Computed values

Task: estimate the PET-OMAD-S (machine-learned potential) result for W2TeSSe2 (space group Pm) (remark: doubtful: it includes the strain energy of another functional's geometry).
Answer: excess enthalpy over a mechanical mixture of Pm WSSe and Pm WTeSe 11.77 meV/atom

Q: What does r2SCAN give for a vanadium-for-molybdenum substitution (site 1 of 3) in WMo<sub>6</sub>C<sub>7</sub> (space group P-6m2) (5.56% V-doped)?
A: The unit-cell edge length a is 2.911 Å, the unit cell dimension c is 19.72 Å, the mean dopant-site bond length (CN = 6) is 2.174 Å and the relative variation of the volume per atom is -0.505 %.

Q: What does r2SCAN give for ZrTiN<sub>2</sub>(11-20) surface (space group P-6m2) (film 4.6 angstroms in thickness)?
A: The average nearest-neighbour interatomic distance is 2.020 Å, the film thickness (nucleus to nucleus) is 3.037 Å and the shortest interatomic distance d<sub>min</sub> is 1.928 Å.

Task: estimate the HSE06@PBE result for wurtzite InP(10-10) surface (space group P6<sub>3</sub>mc) (film 7.3 angstroms in thickness).
Answer: calculated E<sub>g</sub>^dir 1.742 eV
Experiment gives InP (P63mc) a band gap of 1.42 eV (nanostructure, 300 K, photoluminescence).

Task: estimate the r2SCAN result for SrCaTi<sub>2</sub>O<sub>6</sub> (space group Cmcm).
Answer: calculated widest band gap in the vicinity of the Fermi level 2.547 eV and calculated gap between the highest occupied and lowest unoccupied levels 2.547 eV

Q: What does LDA give for the (110) surface plane of sinoite (Si<sub>2</sub>N<sub>2</sub>O) (film 9.3 angstroms in thickness)?
A: The EA is 3.34 eV.

Q: What does PBE give for BC8 Ge(110) surface (slab thickness 4.9 Å, H-passivated)?
A: The calculated energy band gap is 1.40 eV.

Task: estimate the HSE06@PBE result for red ZnP<sub>2</sub>(001) surface (film 4.6 angstroms in thickness).
Answer: calculated E<sub>g</sub>^dir 2.626 eV
Measurements on bulk ZnP2 (P41212) find a smallest direct gap of 2.46 eV (optical spectra).

Task: estimate the PW91 result for a 2D sheet of Bi1 Ge1 Sb1 Se1 Te3 (remark: doubtful: it includes the strain energy of another functional's geometry).
Answer: ΔE<sub>mix</sub> vs. isostructural 2D GeBiSbTe<sub>4</sub> and 2D GeBiSbSe<sub>4</sub> 3.412 meV/atom

Task: estimate the r2SCAN result for Ti<sub>2</sub>RuCu(110) surface (space group P4/mmm) (film 6.5 angstroms in thickness).
Answer: calculated energy band gap 0.00 eV

Q: What does SevenNet-l3i5 (machine-learned potential) give for HgZnSeTe (space group P3m1) (remark: without LO-TO splitting)?
A: The highest Γ-point phonon frequency is 180 cm^-1.

Task: estimate the PBE result for an iron-for-nickel substitution (FeNi) in NiAl (space group P4/mmm) (6.25% Fe-doped, under -1% (001) epitaxial strain).
Answer: unit-cell edge length a 2.864 Å, unit cell dimension c 2.929 Å, mean dopant-site bond length (CN = 8) 2.488 Å and relative variation of the volume per atom -0.342 %

Task: estimate the LDA result for TiVCo<sub>2</sub>Si<sub>2</sub>(100) surface (space group Pmn2<sub>1</sub>) (film 7.2 angstroms in thickness).
Answer: electron work function 4.74 eV

Task: estimate the r2SCAN+D3(BJ) result for an iron-for-molybdenum substitution (FeMo) (site 1 of 2) in WMo<sub>3</sub>S<sub>8</sub> (space group Imm2) (sublattice concentration 1/6).
Answer: M<sub>tot</sub> per cell 2.001 μB and largest atomic spin magnetic moment 2.290 μB

Q: What does PBE give for a nickel-for-copper substitution (NiCu) in CuInS<sub>2</sub> (space group P6<sub>3</sub>/mmc) (sublattice concentration 1/8)?
A: The M<sub>tot</sub> per cell is 1 μB and the largest atomic spin magnetic moment is 0.738 μB.

Task: estimate the PBEsol result for La<sub>2</sub>ScAlO<sub>6</sub> (space group R-3).
Answer: E<sub>form</sub> -3.53 eV atom⁻¹

Task: estimate the PBEsol result for CsCl-type ScAl(110) surface (film 16.6 angstroms in thickness).
Answer: N(E) within ~0.2 eV of E<sub>F</sub> 0.559 states/eV per atom

Q: What does PBEsol give for Sb substituting for W in WMoS3Te (space group P3m1) (1 in 4) (remark: doubtful)?
A: The M<sub>tot</sub> per cell is 0.264 μB and the largest atomic spin magnetic moment is 0.049 μB.

Q: What does r2SCAN give for RuIr<sub>5</sub>(010) surface (space group C2/m) (film 8.1 angstroms in thickness)?
A: The electron work function is 4.93 eV.

Task: estimate the PET-OMAD-S (machine-learned potential) result for TiWRh<sub>2</sub>(110) surface (space group P4/mmm) (film 7.9 angstroms in thickness).
Answer: surface energy 2.52 J m⁻²

Q: What does PBEsol give for InCu<sub>3</sub>O<sub>2</sub>(0001) surface (space group R-3m) (film 9.8 angstroms in thickness)?
A: The electron work function is 4.64 eV.

Task: estimate the GLLB-SC result for SnSi2Ge3 (space group Imm2).
Answer: average electron effective mass 0.27 m0

Task: estimate the MS2 result for TiTaSi<sub>2</sub>(11-20) surface (space group P-6m2) (film 5.8 angstroms in thickness).
Answer: electron work function 3.49 eV

Q: What does rSCAN give for BeZn2S3 (space group P3m1) (remark: doubtful: it includes the strain energy of another functional's geometry)?
A: The E<sub>form</sub> is -1.03 eV atom⁻¹.

Task: estimate the revPBE result for NaLiAsPN<sub>4</sub>(100) surface (space group I-4) (film 12.4 angstroms in thickness).
Answer: ionization potential 4.20 eV

Q: What does MACE-MPA-0 (machine-learned potential) give for a gallium-for-iron substitution (GaFe) in FeCo<sub>3</sub> (space group P-6m2) (sublattice concentration 1/9)?
A: The substitutional energy is -0.84 eV.

Task: estimate the PBEsol+D3(BJ) result for MgPbO<sub>2</sub>(100) surface (space group P4/nmm) (film 8.0 angstroms in thickness).
Answer: EA 3.95 eV

Task: estimate the PET-MAD-S 1.6 (machine-learned potential) result for a neutral Li-on-Ga antisite in LiMg2Ga (space group Fm-3m) (32-atom cell, from the pure elements).
Answer: E<sub>form</sub> 0.87 eV

Task: estimate the PBEsol result for a neutral Ta vacancy in TaSTe (space group I-4m2) (24-atom cell, from the pure elements).
Answer: E<sub>form</sub> 2.45 eV

Task: estimate the LDA result for the neutral germanium vacancy (VGe) (site 2 of 3) in Ge<sub>7</sub>Si (space group R3) (Si-rich case, periodic cell with 32 atoms).
Answer: E<sub>form</sub> 1.22 eV

Q: What does r2SCAN give for B substituting for C in LiC (space group Immm) (1 in 16)?
A: The substitutional energy is 2.60 eV.

Q: What does PBE0@PBE give for PbSnO<sub>2</sub> (space group P4/nmm)?
A: The calculated E<sub>g</sub>^dir is 3.039 eV.